Q: What does HSE06 give for GaLiMg₂Te₄ (I4̄2m)?
A: The theoretical smallest direct band-gap energy Eg,dir is 2.88 eV and the theoretical band gap in the presence of spin-orbit coupling is 2.41 eV.

Task: estimate the r2SCAN result for In₂Mg₉O₁₂ (C2/m).
Answer: theoretical density 4.52 g/cm^3, E_compound − E_competing phases 50 meV atom⁻¹ and cohesive energy 5.04 eV atom⁻¹

Task: estimate the HSE06 result for SeTe₂Y₂ (R3̄m).
Answer: theoretical smallest direct band-gap energy Eg,dir 2.18 eV and theoretical band gap in the presence of spin-orbit coupling 1.30 eV

Task: estimate the r2SCAN result for Bi₂C₄CsSe (P2/m).
Answer: formation energy -0.28 eV atom⁻¹

Task: estimate the r2SCAN result for MgO₃Sn₂ (Pnma).
Answer: formation energy -1.84 eV atom⁻¹

Task: estimate the r2SCAN+rVV10 with the RPA's correction result for the point defect V_{Cd}× in Cd₂CuInSe₄ (I4̄2m).
Answer: RPA-corrected cadmium vacancy formation energy 2.44 eV

Task: estimate the r2SCAN result for the (112) facet of Ga₄Pt₇Zn (P4mm).
Answer: surface formation energy 1.12 J/m^2

Task: estimate the r2SCAN+rVV10 result for the (100) facet of PbPtTl (P4/nmm).
Answer: surface formation energy 0.77 J/m^2

Q: What does r2SCAN give for CaFe₂O₅Sr (P2₁2₁2₁)?
A: The theoretical Eg is 1.29 eV.

Q: What does HSE06 give for CaF₆Rb₄ (R3̄c)?
A: The theoretical smallest direct band-gap energy Eg,dir is 8.11 eV.

Q: What does HSE06 give for Ba2YTaO6 (Fm-3m)?
A: The theoretical smallest direct band-gap energy Eg,dir is 4.98 eV.
When it is measured, the band gap is 4.6 eV (powder, diffuse reflectance).

Task: estimate the r2SCAN+rVV10 result for As₈Bi₂₂PbSe₂₄Tc (P1).
Answer: atomic volume 29.6 Å³/atom

Q: What does HSE06+D3 give for Al₃LuMgS₄Te₃ (P3̄m1)?
A: The magnetic moment is 0.00 Bohr magnetons per atom.

Task: estimate the r2SCAN result for Mg3Zn5Pt4O16 (Cmm2).
Answer: atomic volume 11.1 Å³/atom

Task: estimate the HSE06 with spin-orbit coupling where it matters, at 300 K result for AlCaNdO₄ (I4mm) (remark: without spin-orbit coupling).
Answer: density of states effective mass for electrons mde with the HSE06 hybrid functional 0.56 m₀

Task: estimate the r2SCAN+rVV10 result for the (0001) facet of AsCu₃ (P6₃/mmc).
Answer: surface formation energy 1.11 J/m^2

Q: What does r2SCAN give for the (010) facet of AlAsCdS (Pmn2₁)?
A: The surface formation energy is 0.40 J/m^2.

Task: estimate the r2SCAN with independent particles and G0W0's gap, where absorption reaches 1 per μm result for Al₄MgO₈Zn (R3̄m) (gap: G0W0, wavelength: 193, thickness: 500).
Answer: photon energy at α = 1 × 10⁴ cm⁻¹ 7.62 eV

Task: estimate the r2SCAN result for CsN₃₆Si₁₈Ti₂W₇ (P6̄m2).
Answer: maximum local magnetic moment 0.11 μB, μ0M 0.01 T and magnitude of the spin polarization at the Fermi level 26 %

Task: estimate the the study of adsorption in HSE06+D4 (starting from r2SCAN's structures) result for the (0001) facet of As₂MnO₆ (P6₃/mcm) (slab: large).
Answer: ΔE_ads of H (HSE06-D4) 1.26 eV

Q: What does r2SCAN+rVV10 give for Ca2ThF6 (P63/mmc)?
A: The atomic volume is 14.4 Å³/atom.

Q: What does r2SCAN+U give for IrO₂₄Ti₁₁ (Pmmm)?
A: The theoretical Eg is 0.48 eV.

Q: What does r2SCAN give for the (100) facet of HfN₄Ti₃ (I4/mmm)?
A: The workfunction is 2.52 eV.

Q: What does the study of doping limits (r2SCAN, against HSE06's band edges) give for Al₈Sb₂Te₉ (P2₁)?
A: The p-type Fermi level limit above Ev is 0.76 eV, the n-type Fermi-level limit below EC is 0.29 eV and the minimum of the electron and hole doping limits is 0.29 eV.